When PdTa in P4/nmm, #129 (ε_biax = -3% in the (001) plane) is calculated with HISS (remark: without LO-TO splitting), the ω_max(Γ) is 226 cm^-1. When WAl in P-6m2 is calculated with DFT (LDA), the electronic DOS in a window of about ±0.2 eV centered on the Fermi energy is 0.609 states/eV per atom and the ⟨vF⟩ is 6.425 10⁵ m/s. We ran HISS+SOC on CdCu2GeS2Se2 in Fmm2, #42 and found that its cell volume per atom is 21 Å3/atom. We ran PET-MAD-S 1.6 (machine-learned potential) on B20 NiSi and found that its cell volume per atom is 11 Å3/atom. In experiments on NiSi (Pnma), the volume is 12.15 Å³/atom (diffraction).